First-principles data

When ZrNi (Cmcm) is measured, the Debye temperature is 270 K (CrB type).
Task: estimate the r²SCAN+D3 result for B33 ZrNi (Cmcm, No. 63).
Answer: longitudinal speed of sound 5.17 km/s, transverse speed of sound 2.27 km/s and Debye temperature 294 K

In the lab, KLuW2O8 (C2/c) shows a Debye temperature of 303 K (calorimetric, T^3 term of the low-temperature heat capacity).
Q: What does vdW-DF2 give for KLuW2O8 (C2/c)?
A: The longitudinal speed of sound is 4.11 km/s, the transverse speed of sound is 1.88 km/s and the Debye temperature is 253 K.

Experiment gives Co2Al5 (P63/mmc) a Debye temperature of 601 K (single crystal, calorimetric, relaxation calorimetry).
Task: estimate the DFT-PBE result for hexagonal Co2Al5 (P6_3/mmc, No. 194).
Answer: longitudinal speed of sound 7.44 km/s, transverse speed of sound 4.41 km/s and Debye temperature 605 K

In the lab, NaBrO3 (P213) shows a longitudinal speed of sound of 3.945 km/s (cubic, single crystal, 300 K, Hill average of single-crystal constants, adiabatic, ultrasonic pulse), a transverse speed of sound of 2.236 km/s (cubic, single crystal, 300 K, Hill average of single-crystal constants, adiabatic, ultrasonic pulse) and a Debye temperature of 300 K (300 K, from elastic constants, Hill average from single-crystal elastic constants, ultrasonic pulse).
Task: estimate the revTPSS result for cubic NaBrO3 (P2_13, No. 198).
Answer: longitudinal speed of sound 3.76 km/s, transverse speed of sound 2.22 km/s and Debye temperature 293 K